Calculated properties

Compound	Symmetry	System	Functional	Result	measured
LiInSn2O6	R3	-	PBEsol	K_0 144 GPa	-
Ni2PdSn	P63/mmc	-	PET-OMat-S (machine-learned potential)	lowest optical phonon frequency at Γ (imaginary shown as negative) 70.03 cm⁻¹	-
In3Al2P2As3	Imm2, #44	-	PBEsol	K_0 67 GPa	-
La3YIn4S12	Pm, #6	-	PBEsol	cell volume per atom 22 Å³/atom	-
NbSiAs	P4/nmm, #129	biaxially strained by -1% in the (110) plane	PBEsol	cell volume per atom 16 Å³/atom	unstrained NbSiAs (P4/nmm): volume 16.04 Å³/atom (diffraction)
VTe2	P-3m1	-	rVV10+SOC	DOS near E_F (about ±0.2 eV) 0.876 states/eV per atom; maximum atom-resolved spin moment 1.328 Bohr magnetons; maximum on-site orbital magnetic moment (absolute value) 0.034 Bohr magnetons	-
HfNb3Ru2Zn2	I4mm, #107	-	PET-OMAD-S (machine-learned potential)	Debye temperature (elastic) 283.6 K	-
SbSO	I4/mmm, #139	-1% [110] uniaxial strain	PET-MAD-S 1.6 (machine-learned potential)	cell volume per atom 17 Å³/atom	-